As<sub>3</sub>P<sub>2</sub>SbY<sub>6</sub> (C2/m) was studied in r2SCAN meta-GGA, where its bulk modulus B equals 80 GPa.
F<sub>6</sub>TaTl (Fm-3m) was studied in HSE06 hybrid DFT, where its ΔH<sub>f</sub> equals -3.12 eV/atom.
Within HSE12s, CHf<sub>2</sub>N<sub>5</sub>Zr<sub>4</sub> (Pmmm) is found to have a density of electronic states g(E) within roughly 0.4 eV on either side of the Fermi level of 0.273 states/eV per atom.
the (001) Co<sub>3</sub>Si surface (Cmcm) (5.5 Å thick film) was studied in HSE06 hybrid DFT, where its calculated bandgap energy equals 0.00 eV. In the lab, bulk Co3Si (phase not stated) shows a band gap of 0 eV (metallic, no gap).
A 2D sheet of Ga<sub>3</sub>In<sub>3</sub>SSe<sub>5</sub> (Cm) (1 ML) was studied in r²SCAN+rVV10, where its ΔH<sub>f</sub> equals -0.62 eV/atom.
A neutral Cr-site vacancy in Al<sub>2</sub>CrCu (P4/mmm) (cell size N<sub>atoms</sub> = 32) was studied in DFT-LDA, where its density of electronic states g(E) within roughly 0.4 eV on either side of the Fermi level equals 0.532 states/eV per atom, its DOS spin polarization near E<sub>F</sub> equals 2.19 %, its M<sub>tot</sub> per cell equals 12.43 μ_B and its largest on-site spin moment equals 2.417 μ_B.
Cs<sub>2</sub>Pt<sub>3</sub>Te<sub>4</sub> (Fmmm) was studied in GGA-PBEsol (remark: without LO-TO splitting), where its top zone-centre optical mode equals 193 1/cm.
Within MS1, a neutral native Sc interstitial in Al<sub>4</sub>GaN<sub>8</sub>Sc<sub>3</sub> (Cm) (32-atom cell, μ<sub>i</sub> = μ<sub>i</sub>(pure element)) (remark: doubtful: it includes the strain energy of another functional's geometry) is found to have a defect formation enthalpy ΔH<sub>f</sub> of 5.34 eV.
Within PBEsol+D3, a neutral K-site vacancy in CsKNaP (P-3m1) (32-atom cell, μ<sub>i</sub> = μ<sub>i</sub>(pure element)) (remark: doubtful: it includes the strain energy of another functional's geometry) is found to have a defect formation enthalpy ΔH<sub>f</sub> of 1.38 eV.
A neutral Zn vacancy in V3Zn2N (P4132) (24-atom cell) was studied in GGA-PBEsol, where its calculated E<sub>LUMO</sub> − E<sub>HOMO</sub> equals 0.000 eV.
A neutral H interstitial in La2Rh3Zn (R-3m) (24-atom cell) was studied in GGA-PBEsol, where its density of electronic states g(E) within roughly 0.4 eV on either side of the Fermi level equals 0.469 states/eV per atom.
Within r2SCAN meta-GGA, a neutral native Ac interstitial in Ac<sub>4</sub>Cl<sub>5</sub>Co (C2/m) (30-atom cell, μ<sub>i</sub> = μ<sub>i</sub>(pure element)) (remark: doubtful) is found to have a defect formation enthalpy ΔH<sub>f</sub> of 1.42 eV.
LiZrPdAl (F-43m) was studied in TASK, where its calculated largest gap near E<sub>F</sub> equals 1.270 eV and its calculated E<sub>LUMO</sub> − E<sub>HOMO</sub> equals 1.270 eV.
Within r²SCAN+D3(BJ), a 2D sheet of GaInSe<sub>2</sub> (P3m1) (2 ML) is found to have an E<sub>vac</sub> − E<sub>VBM</sub> of 5.93 eV.
Within GGA-PBEsol, the (001) RuSn<sub>2</sub>Y surface (Cmcm) (11.0 Å thick film) is found to have a workfunction of 4.06 eV.
RhSn (P6<sub>3</sub>/mmc) was studied in OFR2, where its calculated bandgap energy equals 0.00 eV.
B at the Ga position (5-fold site) in Ga<sub>2</sub>GeO<sub>5</sub> (Pnnm) (1 out of 8) was studied in MACE-MPA-0 (machine-learned potential), where its substitution energy equals 0.56 eV.
Within r²SCAN+SOC, the (11-20) surface of YHfP2 (R-3m) (5.7 Å film) is found to have a density of electronic states g(E) within roughly 0.2 eV on either side of the Fermi level of 0.360 states/eV per atom.
Bi at the Te position (next to 1 Au and 2 Sb) in AuBaSbTe<sub>3</sub> (P2<sub>1</sub>/m) (1 out of 12) was studied in r²SCAN+SOC, where its substitution energy equals 1.01 eV.
The (110) surface of NbCuAl (I4mm) (4.1 Å film) was studied in r2SCAN meta-GGA, where its mean nearest-neighbor separation equals 2.529 Å, its vertical distance between the film's topmost and bottommost nuclei equals 2.230 Å and its shortest interatomic contact equals 2.452 Å.
BrCl<sub>6</sub>CuK<sub>2</sub> (I4/mmm) was studied in r2SCAN meta-GGA, where its cell volume per atom equals 28.6 Å³ per atom.
Within HSE06@PBE, the (001) Ba<sub>2</sub>HfO<sub>4</sub> surface (I4/mmm) (20.0 Å thick film) is found to have an E<sub>vac</sub> − E<sub>VBM</sub> of 4.89 eV.
LiS<sub>2</sub>Sn (R-3m) was studied in HSE06 hybrid DFT (remark: doubtful: it includes the strain energy of another functional's geometry), where its ΔH<sub>f</sub> equals -0.73 eV/atom.
Within GGA-PBEsol, the (100) surface of YCuAs2 (I4/mmm) (5.8 Å film) is found to have a workfunction of 4.33 eV.
Cd4SeSTe2 (I-4) was studied in GGA-PBEsol, where its direction-averaged hole mass m<sub>h</sub> (harmonic mean) equals 0.166 m_0, its shear modulus (VRH average) equals 15.10 GPa, its Young's modulus E in the Hill approximation equals 41.06 GPa, its ω<sub>max</sub>(Γ) of the simulation cell equals 260.5 1/cm, its mixing energy relative to Cd<sub>2</sub>SeTe and Cd<sub>2</sub>STe in the I-42d structure equals 0.788 meV atom⁻¹ and its Voigt-Reuss-Hill Poisson ratio ν<sub>VRH</sub> equals 0.359.
Within HSE06 hybrid DFT, BiO<sub>3</sub>Y (Pna2<sub>1</sub>) is found to have a calculated bandgap energy of 4.27 eV. Experimentally, BiO3Y (defective fluorite-type cubic, Fm-3m) has a smallest direct gap of 3.6 eV (film, spectroscopic ellipsometry and optical transmission).
the (100) FrLiPo<sub>2</sub>Zn surface (I-4m2) (6.8 Å thick film) was studied in HISS, where its E<sub>vac</sub> − E<sub>VBM</sub> equals 4.47 eV.
the (100) BiBrCa<sub>4</sub>Te<sub>2</sub> surface (I4/mmm) (6.3 Å thick film) was studied in r2SCAN meta-GGA, where its conduction band minimum below the vacuum level equals 2.58 eV.
Within GGA-PBEsol, CdHgSeTe (Cm) is found to have a shear modulus (VRH average) of 13.88 GPa, a Young's modulus E in the Hill approximation of 37.81 GPa and a Voigt-Reuss-Hill Poisson ratio ν<sub>VRH</sub> of 0.362.
the (100) HgSSe<sub>2</sub>Zn<sub>2</sub> surface (I-4m2) (4.0 Å thick film) was studied in HSE06 hybrid DFT, where its E<sub>vac</sub> − E<sub>VBM</sub> equals 5.85 eV.
Within HSE06 hybrid DFT, GeLa<sub>5</sub>Sn<sub>2</sub> (Pbam) is found to have a density of electronic states g(E) within roughly 0.4 eV on either side of the Fermi level of 0.752 states/eV per atom.
Within GGA-PBEsol, Ru<sub>5</sub>Si<sub>4</sub>Ti (P4/mmm) is found to have a calculated bandgap energy of 0.00 eV.